TaTe2 (R-3m) | PBE+D3(BJ) | a 3.615 Å | c 20.56 Å | density 9.336 g/cm^3 | ⟨dNN⟩ 2.789 Å | average interlayer spacing 6.853 Å; vs observed: density 9.4 g/cm³ (rhombohedral)
Ti2CuAl (Cmmm), Zr-on-Ti substitution, Zr doping level: 6.25% | DFT (PBEsol) | a 5.355 Å | unit-cell edge length b 7.707 Å | c 2.891 Å | average of the 12 shortest interatomic distances from the doping site 2.816 Å | change in cell volume per atom 1.358 %
ordered Sc0.6In0.4N (C2/m), Zn-on-In substitution, site fraction 1/6 | DFT (PBE) | a 10.66 Å | unit-cell edge length b 3.256 Å | c 7.939 Å | average of the 6 shortest interatomic distances from the doping site 2.328 Å | change in cell volume per atom -1.139 %
HfSSe (R3m), P-on-Se substitution (site 2 of 2), site fraction 1/8 | DFT (PBE) | a 7.431 Å | c 18.41 Å | average of the 3 shortest interatomic distances from the doping site 2.595 Å | change in cell volume per atom -1.188 %
ZnSiN2 (R3m), Ga-on-Si substitution, site fraction 1/7 | DFT (PBEsol) | a 3.065 Å | c 15.56 Å | average distance from the dopant site to its nearest neighbor 1.841 Å | change in cell volume per atom 0.887 %
MgCd2Zn3O6 (R3), Y-on-Cd substitution (site 2 of 2), site fraction 1/4 | DFT (PBE) | a 5.980 Å | c 16.19 Å | average of the 4 shortest interatomic distances from the doping site 2.177 Å | change in cell volume per atom 1.016 %
WPtPd (Imm2) | DFT (PBEsol) | a 2.756 Å | unit-cell edge length b 3.921 Å | c 8.203 Å | density 18.18 g/cm^3 | ⟨dNN⟩ 2.709 Å | separation of the closest pair of atoms 2.693 Å
Hf3Nb2Al3 (P6_3/mcm) | DFT (PBEsol) | a 8.020 Å | c 5.278 Å
MgCdZnO3 (P3m1) | DFT (PBE) | a 3.365 Å | c 8.423 Å | density 5.027 g/cm^3 | ⟨dNN⟩ 2.023 Å | separation of the closest pair of atoms 1.965 Å
BaSnO2 (P4mm), In-on-Ba substitution, In doping level: 12.5% | DFT (PBEsol) | a 4.121 Å | c 4.361 Å | average of the 4 shortest interatomic distances from the doping site 2.242 Å | change in cell volume per atom 2.365 %
ZrSiC2 (P3m1), N-on-C substitution (site 2 of 6), site fraction 1/24 | DFT (PBEsol) | a 3.281 Å | c 16.83 Å | average of the 4 shortest interatomic distances from the doping site 1.995 Å | change in cell volume per atom -0.386 %
ordered SnSe0.5Te0.5 (R-3m), S-on-Se substitution, site fraction 1/7 | DFT (PBEsol) | a 4.312 Å | c 21.16 Å | average of the 6 shortest interatomic distances from the doping site 2.919 Å | change in cell volume per atom -0.715 %
MnFeTe2 (P-3m1) | DFT (PBE) | a 4.163 Å | c 5.341 Å | density 7.582 g/cm^3 | ⟨dNN⟩ 2.677 Å | separation of the closest pair of atoms 2.670 Å
CoAgCu (P3m1) | DFT (PBEsol) (remark: not the ground state) | a 2.639 Å | c 6.454 Å
Ga4P2AsSb (R3m) | DFT (PBEsol) | a 4.005 Å | c 39.30 Å | density 4.906 g/cm^3 | ⟨dNN⟩ 2.409 Å | separation of the closest pair of atoms 2.359 Å
MnTe2 (Pa-3) | DFT (PBE) | a 6.684 Å | density 6.898 g/cm^3 | ⟨dNN⟩ 2.753 Å | separation of the closest pair of atoms 2.753 Å; vs observed: a = 6.953 Å (C2), density 6.15 g/cm³ (from lattice constant)
4H-ZnS, In-on-Zn substitution (site 1 of 2), In doping level: 6.25% | DFT (PBEsol) | a 3.816 Å | c 12.56 Å | average of the 4 shortest interatomic distances from the doping site 2.566 Å | change in cell volume per atom 2.892 %
HfSe2 (P-3m1), at a (0001) biaxial strain of -0.5% | PBE+D3(BJ) | a 3.697 Å | c 6.089 Å; vs observed: unstrained HfSe2 (octahedral coordination, P-3m1): a = 3.748, c = 6.159 Å
YSc3InN5 (Cm) | DFT (PBEsol) | a 10.78 Å | unit-cell edge length b 3.255 Å | c 7.929 Å
HfTiO4 (P21/c) | DFT (PBE) | a 5.657 Å | unit-cell edge length b 4.778 Å | c 5.675 Å | density 6.852 g/cm^3 | ⟨dNN⟩ 1.986 Å | conventional unit-cell parameter β 113.5 °; vs observed: HfTiO4 (Pbcn): density 7.21 g/cm³
Sn3SeTe2 (P-3m1), Br-on-Se substitution, site fraction 1/4 | DFT (PBEsol) | a 4.418 Å | c 10.67 Å | average of the 6 shortest interatomic distances from the doping site 3.122 Å | change in cell volume per atom 1.895 %
ReAg2Cl6 (R-3) | rev-vdW-DF2 | a 6.509 Å | c 16.75 Å | density 4.983 g/cm^3 | ⟨dNN⟩ 2.409 Å | average interlayer spacing 5.582 Å; vs observed: a = 6.573, c = 16.731 Å (293 K, diffraction)
IrCuAl4 (I422) | DFT (PBEsol) | a 6.036 Å | c 4.965 Å
3R-Ta2CS2 | PBE+D3(BJ) | a 3.259 Å | c 25.12 Å | density 9.444 g/cm^3 | ⟨dNN⟩ 2.327 Å | average interlayer spacing 8.374 Å; vs observed: a = 3.276, c = 25.62 Å (3-layer polytype, powder)